formula & symmetry & case & theory & remark & volume [Å³/atom] & measured \\
\hline
TiPdGe & P-62m & - & DFT-r2SCAN & - & 16 & volume 15.52 Å³/atom (293 K, diffraction) \\
Ca$_4$Ti$_3$O$_{10}$ & I4/mmm & at a pressure of 20 GPa & DFT-HSE06 & - & 11 & - \\
Eu$_2$Pd$_2$Ag & C2/c & - & DFT-r2SCAN & - & 23 & - \\
ordered Cs$_{0.5}$K$_{0.5}$Te$_{0.5}$Se$_{0.5}$ & P3m1 & under uniaxial strain of +1.2% in the [11-20] direction & DFT-r2SCAN & - & 45 & - \\
KMgBiBr$_6$ & P312 & at a pressure of 3 GPa & SevenNet-0 (machine-learned potential) & - & 32 & - \\
Mg$_3$IrO$_6$ & R-3 & (0001) biaxial strain, ε = -2% & DFT-PBEsol & - & 11 & - \\
rhombohedral Bi & R-3m & +2% biaxial strain in the (10-10) plane & DFT-r2SCAN & - & 38 & unstrained Bi (R-3m): volume 35.38 Å³/atom (diffraction) \\
nickelphosphide (Ni$_3$P) & - & under uniaxial strain of -2.4% in the [001] direction & MACE-MPA-0 (machine-learned potential) & - & 11 & unstrained Ni3P (I-4): volume 10.98 Å³/atom (diffraction) \\
PbSi8C & R3m & - & GFN1-xTB (tight binding) & - & 21 & - \\
ordered CdS$_{0.2}$Se$_{0.2}$Te$_{0.6}$ & R3m & - & DFT-PBEsol & - & 31 & - \\
Mg2SnHg2S5 & R3m & - & PET-OMAD-S (machine-learned potential) & - & 20 & - \\
BaSrCuO$_2$F$_2$ & Cmcm & - & SevenNet-0 (machine-learned potential) & - & 16 & - \\
Sc$_4$RhCu$_2$Ga & R-3m & - & DFT-PBEsol & - & 17 & - \\
BaGa2PbO6 & R-3 & - & SevenNet-0 (machine-learned potential) & - & 16 & - \\
YNiZn4 & F-43m & - & DFT-r2SCAN & - & 16 & - \\
V$_3$IrNi$_3$Si$_5$ & R3m & - & MACE-MPA-0 (machine-learned potential) & - & 14 & - \\
LaGaN2 & P3121 & -3.6% uniaxial strain along [0001] & DFT-HSE06 & - & 15 & - \\
C$_{14}$H$_{14}$N$_4$O$_6$ & P-1 & under uniaxial strain of -1.2% in the [010] direction & rVV10 & - & 9 & unstrained C14H14N4O6 (P-1): volume 9.58 Å³/atom (150 K, diffraction) \\
C$_6$H$_{11}$NO$_5$ & P1 & - & vdW-DF3-opt1 & - & 8 & volume 8.15 Å³/atom (150 K, diffraction) \\
Sr$_2$HfSnSe$_6$ & P4mm & - & DFT-PBEsol & - & 29 & - \\
B$_{13}$P$_2$ & R-3m & - & PET-MAD-S 1.6 (machine-learned potential) & - & 9 & - \\
Zr$_4$MoN$_3$ & P6$_3$/mmc & - & MACE-MPA-0 (machine-learned potential) & - & 14 & - \\
Ta$_5$Al$_2$C$_3$ & R-3m & - & DFT-r2SCAN & - & 14 & - \\
Ti$_5$VAg$_8$ & Cmmm & (001) biaxial strain, ε = -1.2% & DFT-PBEsol & not the ground state & 16 & - \\